r2SCAN meta-GGA run on Ra3Ga3NbSi2O14 (C2, no. 5) finished: E_form = -2.81 eV atom⁻¹
r2SCAN+rVV10 run on SrHg2P2 (P-3m1, no. 164) finished: E_form = -0.48 eV atom⁻¹
r2SCAN+rVV10 run on ordered K0.5Na0.5H (I4_1/amd, no. 141) finished: E_form = -0.27 eV atom⁻¹
HSE06+D3 run on KZnHF2 (P4/mmm, no. 123) finished: E_form = -1.89 eV atom⁻¹
r2SCAN meta-GGA run on epsilon-ditungsten carbide finished: E_form = 0.01 eV atom⁻¹ [measured: W2C (P-3m1): formation enthalpy -26.4 kJ/mol (298 K)]
r2SCAN+rVV10 run on alpha-tellurium dioxide finished: E_form = -1.12 eV atom⁻¹ [measured: formation enthalpy -322.7 kJ/mol]
r2SCAN meta-GGA run on CsPd6B2 (P-31m, no. 162) finished: E_form = -0.10 eV atom⁻¹
r2SCAN+rVV10 run on Ca3Sn4Te7 (R-3m, no. 166), spin-paired calculation finished: E_form = -0.94 eV atom⁻¹
r2SCAN meta-GGA run on Pd3CuH4 (Pm-3m, no. 221) finished: E_form = -0.02 eV atom⁻¹
r2SCAN+rVV10 run on LaSb2O4I (P4/mmm, no. 123) finished: E_form = -2.04 eV atom⁻¹
r2SCAN+rVV10 run on BrCl6 (P622) finished: E_form = -0.11 eV atom⁻¹
r2SCAN+rVV10 run on Cs2NaBiCl6 (Fm-3m) finished: E_form = -1.94 eV atom⁻¹
r2SCAN meta-GGA run on Ba4Ag3Si20 (Pm-3n, no. 223) finished: E_form = -0.22 eV atom⁻¹
r2SCAN+rVV10 run on HgZn4Cl6 (P2221) finished: E_form = -1.09 eV atom⁻¹
r2SCAN meta-GGA run on Sr2BiNbO6 (Pc, no. 7) finished: E_form = -2.69 eV atom⁻¹
r2SCAN meta-GGA run on LuZn2Ga2 (I4/mmm, no. 139) finished: E_form = -0.43 eV atom⁻¹
r2SCAN meta-GGA run on IrBe3 (Fm-3m, no. 225) finished: E_form = -0.37 eV atom⁻¹
optB86b-vdW run on K2PbI2F2 (I4/mmm, no. 139) finished: E_form = -1.89 eV atom⁻¹
r2SCAN+rVV10 run on Na2ZnSnS4 (I-42m) finished: E_form = -0.95 eV atom⁻¹
r2SCAN+rVV10 run on K2NaBa2Bi3 (I-42m, no. 121) finished: E_form = -0.77 eV atom⁻¹
r2SCAN meta-GGA run on BaY2S4 (Pnma, no. 62) finished: E_form = -2.49 eV atom⁻¹
r2SCAN meta-GGA run on ScNiSi (Pnma, no. 62) finished: E_form = -0.91 eV atom⁻¹
DFT (PBE) run on HfTa2Mo2Re (P4/mmm, no. 123) finished: E_form = -0.20 eV atom⁻¹
r2SCAN+rVV10 run on Si2SBr2 (Cmcm, no. 63) finished: E_form = -0.61 eV atom⁻¹
r2SCAN+D4 run on AsTeI (P3m1) finished: E_form = -0.12 eV atom⁻¹
DFT (PBEsol) run on CsHgSiTe3 (C2/m, no. 12) finished: E_form = -0.38 eV atom⁻¹
r2SCAN meta-GGA run on KCrSe (P4/nmm, no. 129) finished: E_form = -0.75 eV atom⁻¹
r2SCAN+rVV10 run on mercury(II) oxide (C2/c, no. 15) finished: E_form = -0.45 eV atom⁻¹ [measured: HgO (red, orthorhombic, Pnma): formation enthalpy -90.7 kJ/mol (298 K)]
HSE06 hybrid DFT run on KSrBiZrO6 (F-43m, no. 216) finished: E_form = -2.24 eV atom⁻¹
r2SCAN+rVV10 run on Cs2PtCl4F (P4/mmm, no. 123) finished: E_form = -1.74 eV atom⁻¹
r2SCAN meta-GGA run on hafnia (Pnma, no. 62) finished: E_form = -3.67 eV atom⁻¹ [measured: HfO2 (phase not stated): formation enthalpy -1110 kJ/mol]
r2SCAN meta-GGA run on TaVO5 (P2_1/c, no. 14), spin-paired calculation finished: E_form = -2.81 eV atom⁻¹